First-principles data

Within DFT-r2SCAN, the lithium zirconium phosphide LiZrP (space group Pnma, #62) is found to have a cell volume per atom of 15.6 Å³/atom.
ThPt<sub>2</sub>Cu intermetallic (space group R-3m, #166) was studied in DFT-r2SCAN, where its cell volume per atom equals 18.1 Å³/atom.
Within DFT-r2SCAN, BaCuScTe<sub>2</sub>S (space group Cmcm, #63) is found to have a cell volume per atom of 26.4 Å³/atom.
Within r2SCAN+U, CdMnOF<sub>2</sub> (space group Cmcm, #63) is found to have a cell volume per atom of 12.3 Å³/atom.
Within r2SCAN+U, Li4Cr3O8 (space group C2) is found to have a cell volume per atom of 8.8 Å³/atom.
Within r2SCANh, LiB<sub>3</sub>O<sub>5</sub> (space group Cm, #8) is found to have a cell volume per atom of 9.9 Å³/atom. In the lab, LiB3O5 (Pna21) shows a volume of 8.91 Å³/atom (273 K, diffraction).
Within optB86b-vdW, SbICl8 (space group Cm) is found to have a cell volume per atom of 31.2 Å³/atom. As measured, SbICl8 (P41) has a volume of 29.48 Å³/atom (diffraction).
the barium indium oxide Ba<sub>2</sub>In<sub>2</sub>O<sub>5</sub> (space group Ima2, #46) was studied in DFT-r2SCAN, where its cell volume per atom equals 17.0 Å³/atom. In the lab, Ba2In2O5 (Ima2) shows a volume of 16.97 Å³/atom (diffraction).
the niobium iron boride Nb<sub>2</sub>FeB<sub>2</sub> (space group P4/mbm, #127) was studied in DFT-PBE, where its cell volume per atom equals 11.4 Å³/atom.
Within DFT-PBE, the erbium niobium boride Er<sub>3</sub>Nb<sub>2</sub>B<sub>10</sub> (space group P6/mmm, #191) (spin-unpolarized) is found to have a cell volume per atom of 10.6 Å³/atom.
Within DFT-PBE, PrAlSi (space group I41md) (no spin) is found to have a cell volume per atom of 22.1 Å³/atom.
Within DFT-r2SCAN, Ca2MgSb2 (space group Cmc21) (no spin) is found to have a cell volume per atom of 30.1 Å³/atom.
Within DFT-r2SCAN, the sodium silver iron fluoride Na<sub>2</sub>AgFeF<sub>6</sub> (space group P2<sub>1</sub>/c, #14) is found to have a cell volume per atom of 13.2 Å³/atom.
the lanthanum niobium rhenium nitride La<sub>2</sub>NbReN<sub>6</sub> (space group R3, #146) was studied in r2SCAN+rVV10, where its cell volume per atom equals 13.0 Å³/atom.
Within DFT-r2SCAN, La2Rh3Ga (space group R-3m) is found to have a cell volume per atom of 19.1 Å³/atom.
Ba<sub>2</sub>Pd<sub>3</sub>O<sub>4</sub>Br<sub>2</sub> (space group I4/mmm, #139) was studied in DFT-HSE06, where its cell volume per atom equals 22.2 Å³/atom.
Within DFT-PBE, Pd<sub>8</sub>Au intermetallic (space group I4/mmm, #139) is found to have a cell volume per atom of 15.6 Å³/atom.
Within DFT-r2SCAN, the yttrium cobalt carbide Y<sub>2</sub>Co<sub>17</sub>C (space group C2/m, #12) is found to have a cell volume per atom of 12.2 Å³/atom.
Within r2SCAN+rVV10, the barium gadolinium telluride BaGd<sub>2</sub>Te<sub>4</sub> (space group Pnma, #62) is found to have a cell volume per atom of 35.9 Å³/atom. In experiments on it, the volume is 35.64 Å³/atom (diffraction).
the potassium barium osmium oxide K<sub>2</sub>BaOsO<sub>6</sub> (space group R-3, #148) was studied in DFT-r2SCAN, where its cell volume per atom equals 16.8 Å³/atom.
Within DFT-PBE, Ti2Sn (space group I4/mmm) is found to have a cell volume per atom of 19.3 Å³/atom. Measurements on Ti2Sn (P63/mmc) find a volume of 17.81 Å³/atom (diffraction).
Within DFT-r2SCAN, the europium iridium phosphide EuIr<sub>3</sub>P (space group I4/mmm, #139) is found to have a cell volume per atom of 17.0 Å³/atom.
Within DFT-r2SCAN, the copper iron fluoride CuFeF<sub>5</sub> (space group P-1, #2) is found to have a cell volume per atom of 11.8 Å³/atom.
Within DFT-r2SCAN, Cd2Pt2O7 (space group Fd-3m) is found to have a cell volume per atom of 11.8 Å³/atom.
As (space group I4/mmm, #139) was studied in DFT-PBE, where its cell volume per atom equals 22.3 Å³/atom. Experiment gives As (R-3m) a volume of 21.33 Å³/atom (78 K, diffraction).
the lithium strontium bismuth sulfide LiSrBiS (space group P4/nmm, #129) (spin-unpolarized) was studied in DFT-r2SCAN, where its cell volume per atom equals 25.2 Å³/atom.
Within DFT-PBE, the zirconium silicide ZrSi<sub>2</sub> (space group Fddd, #70) is found to have a cell volume per atom of 16.6 Å³/atom. In experiments on ZrSi2 (Cmcm), the volume is 16.71 Å³/atom (diffraction).
the potassium platinum phosphide K<sub>2</sub>PtP<sub>2</sub> (space group Cmcm, #63) was studied in DFT-r2SCAN, where its cell volume per atom equals 27.3 Å³/atom.
the rubidium potassium chloride RbKCl (space group R3m, #160) was studied in r2SCAN+rVV10, where its cell volume per atom equals 47.7 Å³/atom.
the aluminum selenide AlSe (space group R3m, #160) was studied in r2SCAN+rVV10, where its cell volume per atom equals 25.0 Å³/atom.
the lithium tantalum nitride LiTaN<sub>2</sub> (space group I4<sub>1</sub>/amd, #141) was studied in DFT-PBE, where its cell volume per atom equals 10.2 Å³/atom.
Within DFT-r2SCAN, the strontium manganese nitride SrMn<sub>2</sub>N<sub>2</sub> (space group I4/mmm, #139) is found to have a cell volume per atom of 13.4 Å³/atom.